HSE06 predicts that Ni5PdFe2 (space group I4/mmm, no. 139) (remark: doubtful: it includes the strain energy of another functional's geometry) has an energy of mixing from Ni3Fe and Pd3Fe in the Pm-3m structure of 25.41 meV/atom.
LDA predicts that a neutral Sn-on-Ag antisite (site 2 of 2) in Ag2SnSb (space group P21/m) (32-atom cell) has a density of states within about 0.4 eV of the Fermi level of 0.383 states/eV per atom.
HSE12s gives Mg2Au3Bi(110) surface (space group P4/mmm, no. 123) (slab thickness = 9.4 Å) (remark: doubtful: it includes the strain energy of another functional's geometry) a surface energy of 0.62 J/m2.
HISS predicts that a neutral vacant zinc site in LaIrZn (space group Pnma, no. 62) (24 atoms per supercell) has a density of states within about 0.4 eV of the Fermi level of 0.379 states/eV per atom.
PBEsol+SOC gives the (311) surface of γ′-Ni3Al (space group Pm-3m) (4.2 Å film) a surface energy of 2.64 J/m2.
Measurements on LaTaO4 (Cmc21) find a volume of 13.61 Å³/atom (diffraction). vdW-DF2 predicts that lanthanum tantalate (space group I41/a, no. 88) has a volume of 15.3 Å³/atom.
HSE06 gives LiCaGaN2 (space group P21/c, no. 14) a shortest distance between two atoms of 1.963 Å.
HSE06+D3 predicts that Hf4Te3SH4Br4 (space group R3m, no. 160) has a volume of 20.2 Å³/atom.
PBEsol+DMFT gives LaNi2Ga(10-10) surface (space group P63/mmc, no. 194) (slab thickness = 3.6 Å) a computed band gap of 0.00 eV.
PBEsol+D3(BJ) gives a neutral vacant arsenic site in Ga4NP2As (space group P-4m2, no. 115) (32 atoms per supercell) a computed gap between filled and empty levels of 0.000 eV.
r²SCAN+D4 predicts that Ag2Cu7(001) surface (space group Immm, no. 71) (slab thickness = 12.5 Å) (remark: doubtful) has a density of states within about 0.2 eV of the Fermi level of 0.332 states/eV per atom.
HISS predicts that a neutral vacant lanthanum site (14-fold site) in La9Co2Sn3 (space group P-3m1, no. 164) (28 atoms per supercell) has a density of states within about 0.4 eV of the Fermi level of 0.681 states/eV per atom.
HSE06 gives CrAl(110) surface (space group Imma, no. 74) (slab thickness = 3.7 Å) a work function of 3.98 eV.
r2SCAN predicts that a neutral vacant oxygen site (site 5 of 7) in MgCd2Zn4O7 (space group Cm, no. 8) (42-atom cell, μi = μi(pure element)) has a defect formation energy of 4.03 eV.
HSE06 predicts that Cu2InSn(100) surface (space group Pmmn, no. 59) (slab thickness = 6.1 Å) has a work function of 4.11 eV.
SCAN+rVV10 predicts that Cs2PoCl2Br4(101) surface (space group I4/mmm, no. 139) (slab thickness = 6.3 Å) has an ionization energy of 6.65 eV.
WC gives MgAgO2 (space group Cmmm, no. 65) a density of states within about 0.4 eV of the Fermi level of 0.266 states/eV per atom.
PBEsol gives Pb substituting for In (site 1 of 2) in In2Al5As7 (space group R3m) (1 in 6) (remark: doubtful: it relaxed to a cell whose proportions differ from the given one's by over 8%) a net spin moment of the cell of 0.244 μB and a largest spin moment on one atom of 0.034 μB.
HSE06 predicts that Ga3AlP2Sb2 (space group Pm, no. 6) has a hole mass (harmonic mean over directions) of 0.180 m_e.
WC predicts that V5Se4 (space group I4/m, no. 87) has a density of states within about 0.4 eV of the Fermi level of 0.714 states/eV per atom.
r2SCAN predicts that Cu3NiTe3Se (space group R3m, no. 160) has a computed band gap of 0.00 eV.
r²SCAN+D4 gives the (001) surface of BiAlO3 (space group Pcca) (19.6 Å film) an ionization energy of 5.88 eV.
r²SCAN+D3(BJ) predicts that a two-dimensional (2D) nanosheet of Nb2Se3 (space group P3m1, no. 156) (1-layer-thick film) has a mean distance to the nearest neighbour of 2.594 Å, a height between the outermost atoms of 6.824 Å and a lattice constant a of 3.428 Å.
HSE06 predicts that Y2MnSe2S2 (space group Imma) has a largest spin moment on one atom of 4.471 μB.
HSE06 gives a nitrogen atom occupying a sulfur lattice site in Ta14AuS2 (space group R-3, no. 148) (on 1 of 4 sublattice sites) a substitution energy of 0.96 eV.
r²SCAN+rVV10 gives a neutral hafnium self-interstitial in MgHfNi2Bi2 (space group Fdd2, no. 43) (24-atom cell, μi = μi(pure element)) (remark: doubtful) a defect formation energy of 3.23 eV.
vdW-DF-C09 gives Ba2LaFe3O9 (space group P-3m1, no. 164) a density of states within about 0.4 eV of the Fermi level of 0.337 states/eV per atom, a spin polarisation near the Fermi level of -41.64 % and a largest spin moment on one atom of 2.998 μB.
r2SCAN gives Zr6C3O2(110) surface (space group C2/m, no. 12) (slab thickness = 9.4 Å) a mean distance to the nearest neighbour of 2.203 Å, a distance between the film's outermost nuclei of 8.358 Å and a shortest distance between two atoms of 2.111 Å.
N12 gives a (100)-oriented film of Y2RhSi2 (≈13-Å-thick layer with the outermost Y substituted by Sc, indices in the ordered crystal's lattice basis) a work function of 3.47 eV.
PBEsol gives a germanium atom occupying an oxygen lattice site (site 1 of 3) in molybdite (molybdenum trioxide) (Ge doping level: 8.33%) (remark: doubtful) a net spin moment of the cell of 0.250 μB and a largest spin moment on one atom of 0.063 μB.
r2SCAN predicts that the (100) surface of ZrAu (space group P4/nmm) (12.3 Å film) has a density of states within about 0.2 eV of the Fermi level of 0.659 states/eV per atom.
r2SCAN gives a neutral rhodium antisite on the vanadium site (site 1 of 2) in TaV5Rh2 (space group P-4m2, no. 115) (32-atom cell, μi = μi(pure element)) a defect formation energy of -0.17 eV.